Benchmark for C6H16BrN (P21)

Volume
- calculated, r2SCAN+rVV10: 8.76 Å³/atom
- measured: 9.36 Å³/atom (295 K, diffraction)